Computed values

| Compound | Symmetry | Case | Method | Remark | Result | measured |
|---|---|---|---|---|---|---|
| YLiS2 | I41/amd, No. 141 | biaxially strained by +1.6% in the (001) plane | r2SCAN | - | cell parameter a 5.517 Å; lattice parameter c 11.05 Å; mass per unit volume 3.160 g/cm^3; average nearest-neighbor distance 2.723 Å; shortest Li–neighbor distance in the first coordination shell 2.759 Å; longest Li–neighbour distance in the first coordination sphere 2.813 Å | - |
| ZnAg2SiTe4 | I-42m, No. 121 | - | LDA+U | doubtful: the gap is so narrow that the bands may be crossed or inverted | calculated bandgap energy 0.03 eV | - |
| GaAuZr2 | Cmmm, No. 65 | - | r2SCAN | - | density of states within about 0.2 eV of the Fermi energy 0.729 states/eV per atom; mean magnitude of the group velocity on the Fermi surface 4.577 10⁵ m/s; intraband plasma frequency ωp (isotropic average) 5.138 eV; ⟨ρλ⟩ (orientational average) 10.71 10⁻¹⁶ Ω m² | - |
| CsSrIrH6 | F-43m | - | AM05+SOC | - | volume per atom 15.0 Å3/atom | - |
| CaSrBa2S4 | Cmmm, No. 65 | - | GW (G0W0 from r2SCAN) | - | calculated bandgap energy 3.90 eV | - |
| MgTiO3 | Cmc21 | - | MACE-MPA-0 (machine-learned potential) | - | formation enthalpy -3.01 eV per atom | MgTiO3 (R-3): formation enthalpy -1570 kJ/mol (298 K, Kubaschewski's thermochemical tables) |
| Rh2MoW3 | Fmm2, No. 42 | - | r2SCAN | - | density of states within about 0.2 eV of the Fermi energy 0.896 states/eV per atom; intraband plasma frequency ωp (isotropic average) 4.291 eV; ⟨ρλ⟩ (orientational average) 9.856 10⁻¹⁶ Ω m² | - |
| InRaO6I | P312, No. 149 | - | PBEsol | - | calculated minimum vertical band gap 2.186 eV | - |
| Co4ZrSc | F-43m, No. 216 | - | PET-OMat-S (machine-learned potential) | - | volume per atom 13.5 Å3/atom | - |
| BiScS3 | R3c, No. 161 | -1.6% uniaxial strain parallel to [1-100] | HSE06 | - | cell parameter a 6.757 Å; lattice parameter c 17.89 Å; mass per unit volume 4.877 g/cm^3; average nearest-neighbor distance 2.584 Å; shortest Sc–neighbor distance in the first coordination shell 2.542 Å; longest Sc–neighbour distance in the first coordination sphere 2.635 Å | - |
| AlScN2 | R3m, No. 160 | +2% uniaxial strain parallel to [0001] | HSE06 | - | calculated bandgap energy 4.18 eV | - |
| BaHfN2O8 | C2/m | - | QSGW | - | calculated bandgap energy 7.05 eV | - |